- C$_{20}$H$_{28}$Cu$_{3}$N$_{4}$O$_{16}$ (space group P$\bar{1}$, No. 2): r2SCAN+rVV10 shifted to the HSE06 gap RI (long-wavelength limit) 1.63, ion-clamped dielectric constant 2.65, optical constant n at 589 nm 1.65, Δn(λ → ∞) 0.163, birefringence (λ = 589 nm) 0.177, Abbe number 38
- BaAgScS$_{3}$ (space group P2$_{1}$/m, No. 11): r2SCAN shifted to the HSE06 gap RI (long-wavelength limit) 2.49, ion-clamped dielectric constant 6.19, optical constant n at 589 nm 2.70, Δn(λ → ∞) 0.077, birefringence (λ = 589 nm) 0.126, direct optical absorption onset E$_{onset}$ at 1 μm⁻¹ 2.49 eV
- LiYCl$_{4}$ (space group I4$_{1}$/a, No. 88): r2SCAN shifted to the HSE06 gap RI (long-wavelength limit) 1.81, ion-clamped dielectric constant 3.26, optical constant n at 589 nm 1.84, Δn(λ → ∞) 0.011, birefringence (λ = 589 nm) 0.012, Abbe number 40
- Ca$_{13}$Nb$_{3}$Si$_{8}$O$_{36}$ (space group P1, No. 1): r2SCAN shifted to the HSE06 gap RI (long-wavelength limit) 1.76, ion-clamped dielectric constant 3.09, optical constant n at 589 nm 1.74, Δn(λ → ∞) 0.032, birefringence (λ = 589 nm) 0.134, direct optical absorption onset E$_{onset}$ at 1 μm⁻¹ 2.07 eV
- Ac2NiSnO6 (space group P21/c): r2SCAN+U shifted to the HSE06 gap RI (long-wavelength limit) 2.05, ion-clamped dielectric constant 4.22, optical constant n at 589 nm 2.09, Δn(λ → ∞) 0.017, birefringence (λ = 589 nm) 0.019, Abbe number 39
- Cu$_{2}$(HF)$_{2}$(HF$_{2}$)F$_{2}$ (space group C2/c, No. 15): r2SCAN shifted to the HSE06 gap RI (long-wavelength limit) 2.38, ion-clamped dielectric constant 5.67, optical constant n at 589 nm 1.24, Δn(λ → ∞) 1.348, birefringence (λ = 589 nm) 0.496, direct optical absorption onset E$_{onset}$ at 1 μm⁻¹ 0.65 eV
- BeSe (space group P4$_{2}$/mnm, No. 136): r2SCAN shifted to the HSE06 gap RI (long-wavelength limit) 2.31, ion-clamped dielectric constant 5.34, optical constant n at 589 nm 2.39, Δn(λ → ∞) 0.028, birefringence (λ = 589 nm) 0.035, Abbe number 24; vs observed: BeSe (F-43m): electronic permittivity = 6.1
- ZnVAs$_{2}$O$_{7}$ (space group P2$_{1}$/c, No. 14): r2SCAN+U shifted to the HSE06 gap RI (long-wavelength limit) 1.93, ion-clamped dielectric constant 3.73, optical constant n at 589 nm 1.98, Δn(λ → ∞) 0.086, birefringence (λ = 589 nm) 0.099, Abbe number 28
- C$_{14}$H$_{8}$O$_{3}$ (space group P2$_{1}$2$_{1}$2, No. 18): r2SCAN+rVV10 shifted to the HSE06 gap RI (long-wavelength limit) 1.89, ion-clamped dielectric constant 3.58, optical constant n at 589 nm 1.97, Δn(λ → ∞) 0.391, birefringence (λ = 589 nm) 0.455, Abbe number 15
- PmSI (space group R-3m): r2SCAN+rVV10 shifted to the HSE06 gap RI (long-wavelength limit) 2.25, ion-clamped dielectric constant 5.06, optical constant n at 589 nm 2.36, Δn(λ → ∞) 0.053, birefringence (λ = 589 nm) 0.066, Abbe number 16
- CeZr$_{2}$MoO$_{8}$ (space group Cmmm, No. 65): r2SCAN+U shifted to the HSE06 gap RI (long-wavelength limit) 2.33, ion-clamped dielectric constant 5.44, Δn(λ → ∞) 0.228, birefringence (λ = 589 nm) 0.129, direct optical absorption onset E$_{onset}$ at 1 μm⁻¹ 1.88 eV, calculated energy difference ΔE (absorption onset minus band gap) 0.24 eV
- Ag$_{2}$MnGeTe$_{4}$ (space group Pmn2$_{1}$, No. 31): r2SCAN+rVV10 shifted to the HSE06 gap RI (long-wavelength limit) 3.07, ion-clamped dielectric constant 9.42, optical constant n at 589 nm 3.34, Δn(λ → ∞) 0.112, birefringence (λ = 589 nm) 0.300, direct optical absorption onset E$_{onset}$ at 1 μm⁻¹ 1.06 eV
- LiTlHgTe2 (space group C2/m): r2SCAN+rVV10 shifted to the HSE06 gap RI (long-wavelength limit) 3.30, ion-clamped dielectric constant 10.9, optical constant n at 589 nm 3.99, Δn(λ → ∞) 0.656, birefringence (λ = 589 nm) 1.038, direct optical absorption onset E$_{onset}$ at 1 μm⁻¹ 1.53 eV
- ordered Mg$_{2}$Sn$_{0.5}$Si$_{0.5}$ (space group P4/mmm, No. 123): r2SCAN shifted to the HSE06 gap+SOC RI (long-wavelength limit) 3.78, ion-clamped dielectric constant 14.3, optical constant n at 589 nm 5.19, Δn(λ → ∞) 0.068, birefringence (λ = 589 nm) 0.150, direct optical absorption onset E$_{onset}$ at 1 μm⁻¹ 1.80 eV
- K$_{4}$As$_{3}$ (space group Cmcm, No. 63): r2SCAN+rVV10 shifted to the HSE06 gap RI (long-wavelength limit) 2.97, ion-clamped dielectric constant 8.82, optical constant n at 589 nm 1.86, Δn(λ → ∞) 1.108, birefringence (λ = 589 nm) 1.394, direct optical absorption onset E$_{onset}$ at 1 μm⁻¹ 0.82 eV
- Y₂ScAlS₆ (space group R3): r2SCAN shifted to the HSE06 gap RI (long-wavelength limit) 2.49, ion-clamped dielectric constant 6.19, optical constant n at 589 nm 2.65, Δn(λ → ∞) 0.019, birefringence (λ = 589 nm) 0.010, Abbe number 11